Calculated properties

formula & symmetry & system & observed & method & remark & result \\
\hline
hexagonal Mg$_{2}$Ni & P6$_{2}$22 & ε_[0001] = -2%, uniaxial & - & DFT (LDA) & - & electronic density of states near the Fermi level (within about 0.4 eV) 0.440 states/eV per atom; E$_{strain}$ 2.676 meV atom⁻¹; σ (uniaxial, tension positive) -2.634 GPa \\
orthorhombic GeO & Pnma & - & - & rSCAN & - & m$_{h}$* (harmonic average over directions) 0.507 mₑ \\
trigonal Sc$_{2}$Ge$_{2}$Se$_{2}$S$_{3}$ & P3m1 & +1% (0001) biaxial strain, out-of-plane dimension fixed & - & PBEsol0 & - & calculated E$_{g}$ (direct) 1.944 eV \\
tetragonal TaNbRu$_{6}$ & P4/mmm & -0.75% isotropic strain within the (100) plane & - & PET-OMat-S (machine-learned potential) & - & E$_{strain}$ 1.684 meV atom⁻¹; average in-plane stress (σ$_{xx}$ + σ$_{yy}$)/2 (tensile > 0) -2.465 GPa \\
HfTi3N4 & Cmmm & +1% biaxial strain in the (100) plane & - & PET-OMat-S (machine-learned potential) & - & E$_{strain}$ 3.068 meV atom⁻¹; average in-plane stress (σ$_{xx}$ + σ$_{yy}$)/2 (tensile > 0) 4.768 GPa \\
GeSb$_{2}$S$_{4}$ & - & freestanding sheet & - & hybrid DFT (HSE06) & doubtful & electron affinity χ 4.9 eV \\
orthorhombic Lu$_{2}$RhCoC$_{2}$ & Pmmm & +1.5% isotropic strain within the (100) plane & - & PET-OMat-S (machine-learned potential) & - & atomic volume 15 Å3/atom \\
B1 LiCl & - & - & volume 17.00 Å³/atom (diffraction) & PET-OMAD-S (machine-learned potential) & - & atomic volume 16 Å3/atom \\
cubic Cd$_{3}$ZnSe$_{4}$ & P$\bar{4}$3m & - & - & PBEsol+D3(BJ) & - & bulk modulus B 60 GPa \\
TaO2Cl & P42/mmc & at 4.5 GPa & - & PBE+rVV10L & - & calculated E$_{g}$ (direct) 0.751 eV \\
trigonal YGa$_{2}$N$_{3}$ & P$\bar{3}$m1 & - & - & PET-MAD-S 1.6 (machine-learned potential) & - & bulk modulus B 209 GPa \\
trigonal In$_{8}$Se$_{7}$S & P3m1 & sheared by +2.25% between the [11$\bar{2}$0] and [0001] axes & - & HSE06@PBE & - & calculated bandgap energy 0.9 eV \\
monoclinic Ta$_{2}$NbW$_{2}$C$_{5}$ & C2/m & ε_[001] = +1.5%, uniaxial & - & DFT (PBEsol) & - & electronic density of states near the Fermi level (within about 0.2 eV) 0.396 states/eV per atom; E$_{strain}$ 2.927 meV atom⁻¹; σ (uniaxial, tension positive) 6.198 GPa \\
rock-salt SrS & Fm$\bar{3}$m & ε_[001] = +2%, uniaxial & unstrained SrS (NaCl type, Fm-3m): zone-centre TO phonon 194 cm⁻¹ & DFT (PBEsol) & without LO-TO splitting & highest phonon wavenumber at q = 0 (without LO–TO splitting) 187 1/cm \\
tetragonal MgGeO$_{2}$ & P4mm & at a pressure of 3 GPa & - & HSE06@PBE & - & calculated E$_{g}$ (direct) 2.397 eV \\
monoclinic Na$_{2}$ZnTe$_{2}$ & P2$_{1}$/c & - & - & DFT (PBE) & - & density ρ 3.991 g/cc; avg. NN distance r$_{NN}$ 2.847 angstrom; lattice constant a 9.882 angstrom; cell parameter along the b axis 7.939 angstrom; c 7.778 angstrom; conventional-cell β 91.47 ° \\